Co (Fm-3m) was studied in DFT (PBEsol), where its elastic stiffness constant C$_{12}$ equals 192.9 GPa, its elastic stiffness constant C$_{44}$ equals 162.7 GPa, its maximum local spin moment equals 1.612 Bohr magnetons, its ν$_{VRH}$ equals 0.293, its longitudinal acoustic velocity (polycrystalline average) equals 6.424 km/s and its polycrystalline transverse sound velocity equals 3.474 km/s. In the lab, Co (Fm-3m) shows a C12 of 160 GPa (298 K), a C44 of 92 GPa (298 K) and a Poisson's ratio of 0.337 (β (fcc), 298 K). In the lab, Co (P63/mmc) shows a longitudinal speed of sound of 5.73 km/s (298 K) and a transverse speed of sound of 3.1 km/s (293 K). In the lab, Co (cubic close-packed (fcc), nanocrystalline, Fm-3m) shows an ordered moment of 1.8 μB (film, 21.6 nm, for Co, 300 K, SQUID magnetometry).

Within r2SCAN meta-GGA, bcc elemental iron is found to have an elastic stiffness constant C$_{12}$ of 161.1 GPa, an elastic stiffness constant C$_{44}$ of 99.14 GPa, a maximum local spin moment of 2.736 Bohr magnetons, a ν$_{VRH}$ of 0.344, a longitudinal acoustic velocity (polycrystalline average) of 5.840 km/s and a polycrystalline transverse sound velocity of 2.850 km/s. Experiment gives it a C12 of 141 GPa (α, bcc, single crystal, 298 K), a C44 of 116.5 GPa (bcc, single crystal, 298 K), an ordered moment of 2.2 μB (bcc, for Fe, 0 K, neutron diffraction), a Poisson's ratio of 0.293 (293 K), a longitudinal speed of sound of 5957 m/s (293 K, soft iron) and a transverse speed of sound of 3224 m/s (293 K, soft iron).

Within DFT-LDA, Ni (nickel) is found to have an elastic stiffness constant C$_{12}$ of 213.8 GPa, an elastic stiffness constant C$_{44}$ of 157.0 GPa, a maximum local spin moment of 0.618 Bohr magnetons, a ν$_{VRH}$ of 0.310, a longitudinal acoustic velocity (polycrystalline average) of 6.518 km/s and a polycrystalline transverse sound velocity of 3.421 km/s. Experimentally, it has a C12 of 155 GPa (single crystal, mean of published measurements), a C44 of 124.7 GPa (single crystal, 293 K, adiabatic), an ordered moment of 0.6 μB (for Ni, reduced to saturation at 0 K), a Poisson's ratio of 0.31 (fcc, 298 K), a longitudinal speed of sound of 6040 m/s (298 K) and a transverse speed of sound of 3 km/s (polycrystal, 295 K).